C1 Ge1 Si2 in R3m, no. 160, neutral germanium on the carbon site (Ge(C)), 28-atom cell | DFT-PBE | DOS near EF (about ±0.4 eV) 0.087 states/eV per atom
Ge4 Hf3 Si4 Zr1 in C222, no. 21 | DFT-PBEsol | mean atomic volume 16.6 Å3/atom
Ge2 Pr2 Sn1 in P4/mbm, no. 127 | DFT-r2SCAN | mean atomic volume 25.6 Å3/atom
cubic palladium diselenide | DFT-PBE | lattice parameter a 6.268 Å | mass density 7.132 g cm⁻³ | average nearest-neighbour interatomic distance 2.502 Å | shortest interatomic contact 2.439 Å; vs experiment: PdSe2 (distorted pyrite-type orthorhombic, Pbca): density = 6.77 g/cm³
Sc2Al in P63/mmc, Si substituting for Al, 1 in 12 | DFT-PBEsol | substitution energy E_sub -0.72 eV
C1 Si5 in I-4m2, no. 119 | GFN1-xTB (tight binding) | DOS near EF (about ±0.4 eV) 0.131 states/eV per atom
Al4 In1 Sb5 in Imm2, no. 44 | DFT-PBE | electron effective mass 0.06 m_e
Co2 Ir1 Ni1 in P21/m, no. 11, (100) surface, 15.4 Å film | DFT-PBE | γ_surf 2.52 J/m^2
Ge1 N4 Si2 in P21/m, no. 11 | PET-OMat-S+D3(BJ) (machine-learned potential) | mean atomic volume 11.1 Å3/atom
rock-salt NaCl in Fm-3m, (110) surface, 9.9 Å film | DFT-PBEsol | γ_surf 0.36 J/m^2; vs experiment: NaCl (Fm-3m): surface energy = 0.3 J/m² (single crystal)
FeAs2 (iron diarsenide) in Pnnm, no. 58, (100) surface, 13.1 Å film | r2SCAN+rVV10 | work function 4.91 eV
hR6-calcium disilicide, neutral vacancy on the silicon sublattice (V(Si)) (site 1 of 2), 24-atom cell, Ca-rich | SevenNet-l3i5 (machine-learned potential) | defect formation energy -0.05 eV
Ge1 Se1 Sn1 Te1 in R3m, no. 160, (11-20) surface, 8.4 Å film | WC (remark: doubtful: it includes the strain energy of another functional's geometry) | γ_surf 0.33 J/m^2
zinc-blende SiGe | DFT-PBEsol | maximum zone-centre vibrational frequency of the computational cell 409.4 cm⁻¹
Ba1 O8 P2 Sr2 in R-3m, no. 166, lead at the strontium position (Pb(Sr)), 1 in 4 | DFT-HSE06 | theoretical largest gap near EF 5.556 eV | theoretical highest occupied to lowest unoccupied eigenvalue gap 5.556 eV
SnS2 (tin disulfide) in I41/amd, no. 141, antimony at the tin position (Sb(Sn)), 1 in 8 | r2SCAN+rVV10 (remark: doubtful: it includes the strain energy of another functional's geometry) | substitution energy E_sub 1.19 eV
Mg6Se2STe3 in P-62m | HSE06+D3(BJ) | theoretical VBM–CBM gap 1.85 eV
monoclinic hafnium oxide, nitrogen at the oxygen position (N(O)) (4-fold site), 6.25% N | DFT-PBEsol | cell spin magnetic moment 0.999 μB | largest atomic spin magnetic moment 0.411 μB
ZrSn2S6 in P-3m1, Ta substituting for Zr, 1 in 4 | DFT-PBEsol (remark: doubtful) | cell spin magnetic moment 0.333 μB | largest atomic spin magnetic moment 0.100 μB
Al1 N3 Sc1 Y1 in P1, no. 1, neutral vacancy on the nitrogen sublattice (V(N)) (next to 3 Al, 2 Sc and 1 Y), 24-atom cell, from the pure elements | DFT-PBEsol (remark: doubtful: it relaxed to a cell whose proportions differ from the given one's by over 8%) | defect formation energy 3.22 eV
Ba1 H3 Na1 Pd1 in P63/mmc, no. 194 | DFT-PBE | lattice parameter a 6.089 Å | lattice parameter c 6.198 Å; vs experiment: a = 6.049, c = 6.061 Å (single crystal, 150 K, single-crystal X-ray diffraction)
Mo1 N2 V1 in P-3m1, no. 164 | DFT-PBE | mean atomic volume 9.4 Å3/atom
Al2 Bi1 Sb1 in P-4m2, no. 115, neutral vacancy on the bismuth sublattice (V(Bi)), 32-atom cell, from the pure elements | RPBE (remark: doubtful: it includes the strain energy of another functional's geometry) | defect formation energy 1.12 eV
Ga2 Se1 Te1 in Cm, no. 8, isolated sheet, 1 layer | PBE+D3(BJ) | formation energy -0.26 eV/atom
cubic silver oxide, (111) surface, 10.9 Å film | WC | theoretical minimum direct band gap 0.406 eV; vs experiment: Ag2O (Pn-3m): band gap = 1.46 eV (p-type)
C1b AuMnSn, neutral vacancy on the tin sublattice (V(Sn)), 24-atom cell | DFT-PBE | mean outward NN displacement Δr around the defect -0.024 Å | maximum displacement of a host atom from its unrelaxed position 0.024 Å
Al1 Ga1 Sb2 in R3m, no. 160, tin at the aluminum position (Sn(Al)), 1 in 7 | SCAN (remark: doubtful: it includes the strain energy of another functional's geometry) | substitution energy E_sub 0.99 eV
Pb1 S1 Se1 Sn1 in R3m, no. 160, (11-20) surface, 4.2 Å film | revTPSS | ionization energy 4.71 eV
Cd1 Mg1 S4 Zn2 in P3m1, no. 156 | DFT-PBEsol | mean atomic volume 21.4 Å3/atom
tetragonal scheelite BiVO4 in I41/a, (001) surface, 11.6 Å film | DFT-PBEsol | average nearest-neighbour interatomic distance 1.818 Å | film thickness (nucleus to nucleus) 10.41 Å | shortest interatomic contact 1.659 Å
Ge2SnN4 in R3m | rVV10 | electron effective mass 0.09 m_e
Ge1 Sn1 in P-3m1, no. 164, neutral vacancy on the germanium sublattice (V(Ge)) (next to 1 Ge and 3 Sn), 32-atom cell, Ge-rich | DFT-r2SCAN | defect formation energy 1.84 eV